DFT results

LiSbTe2 [R3m, #160]; PET-MAD-S 1.6 (machine-learned potential); atomic volume 35.9 Å^3/atom
HfTiNb2C2N2 [P3m1, #156], -1% uniaxial deformation along [11-20]; LDA; atomic volume 10.5 Å^3/atom
tungsten titanium oxide WTiO4 [Cmmm, #65], +2.25% uniaxial deformation along [001]; PBE; atomic volume 11.1 Å^3/atom
scandium indium aluminum nitride ScInAl2N4 [Imma, #74], ordered Imma structure with 46% unlike-atom pairs; PBEsol; atomic volume 10.1 Å^3/atom
L10 PtNi [P4/mmm, #123]; MACE-MPA-0 (machine-learned potential); atomic volume 13.4 Å^3/atom
Pb2AlTaO6 [Fm-3m]; MACE-MPA-0 (machine-learned potential); atomic volume 12.5 Å^3/atom
barium nitride Ba3N [P63/mcm, #193], -0.5% uniaxial deformation along [0001]; PBE; atomic volume 45.2 Å^3/atom
SnSi3Ge4 [Cm], +0.75% biaxial strain in the (100) plane; PBEsol; atomic volume 23.2 Å^3/atom
Cu-Mg-Pb compound Cu4MgPb [P-6m2, #187], external pressure of 10 GPa; CHGNet 0.3.0 (machine-learned potential); atomic volume 14.2 Å^3/atom
Ta3Ti2C5 [C2/m], +1.5% uniaxial strain along [010]; r2SCAN; atomic volume 10.9 Å^3/atom
Pd3Ni3GeSi2 [Pm, #6]; PET-OMat-S (machine-learned potential); atomic volume 13.2 Å^3/atom
fcc Co; CHGNet 0.3.0 (machine-learned potential); atomic volume 10.8 Å^3/atom; vs expt.: volume = 11.13 Å³/atom (diffraction)
calcium lead fluoride CaPbF4 [R-3m, #166], +1% (0001) biaxial strain; PET-MAD-S 1.6 (machine-learned potential); atomic volume 15.6 Å^3/atom
Ta2Nb3N5 [C2/m], at 4 GPa; r2SCAN; atomic volume 10.6 Å^3/atom
ordered TaAs0.5P0.5 [Imm2, #44], -3% (001) biaxial strain; r2SCAN; atomic volume 16.1 Å^3/atom
hafnium nitride Hf3N4 [I-43d, #220]; r2SCAN; atomic volume 15.4 Å^3/atom
indium gallium gold antimonide In2Ga3AuSb6 [P3m1, #156]; PET-MAD-S 1.6 (machine-learned potential); atomic volume 30.9 Å^3/atom
Fe-Pt-Pd compound FePtPd2 [Fm-3m, #225], external pressure of 8 GPa; EAM (force field); atomic volume 13.2 Å^3/atom
Cd3Zn2S3Se2 [R3m, #160]; Stillinger-Weber (force field); atomic volume 24.0 Å^3/atom
strontium barium hafnium oxide SrBaHf2O6 [P4/mmm, #123]; WC; atomic volume 14.1 Å^3/atom
cesium chromium oxide Cs6Cr2O5 [Cm, #8], -0.5% uniaxial deformation along [100]; PBE; atomic volume 27.1 Å^3/atom
bismuth ruthenium iron oxide Bi2RuFeO6 [C2/m, #12]; PET-OMat-S (machine-learned potential); atomic volume 12.9 Å^3/atom
La-Pd-Zn compound La2PdZn [P4/mmm, #123]; PET-OMat-S (machine-learned potential); atomic volume 25.9 Å^3/atom
rock-salt VO; LDA; atomic volume 8.6 Å^3/atom; vs expt.: volume = 8.74 Å³/atom (diffraction)
C14 Laves phase ZrFe2, external pressure of 4.5 GPa; PBE; atomic volume 14.1 Å^3/atom; vs expt.: ZrFe2 (Fd-3m) at ambient pressure: volume = 14.83 Å³/atom (diffraction)
Co-Ti-Ni-Al compound CoTiNiAl [Pmmm, #47]; PBEsol; atomic volume 12.2 Å^3/atom
CsCl-type CoAl, +2.25% uniaxial deformation along [001]; MEAM (force field); atomic volume 11.8 Å^3/atom
Zr4HgGeC2 [P-6m2]; PET-MAD-S 1.6 (machine-learned potential); atomic volume 17.3 Å^3/atom
titanium niobium oxide TiNbO4 [Pmn21, #31]; vdW-DF; atomic volume 11.7 Å^3/atom
Ge2SbGaTe5 [P3m1, #156], -1.6% (0001) biaxial strain; rev-vdW-DF2; atomic volume 28.0 Å^3/atom
strontium chromium cobalt oxide Sr2CrCoO6 [P4/mmm, #123]; PBEsol; atomic volume 10.8 Å^3/atom
barium strontium aluminum germanide BaSrAl7Ge [P4mm, #99]; PET-OMat-S (machine-learned potential); atomic volume 22.9 Å^3/atom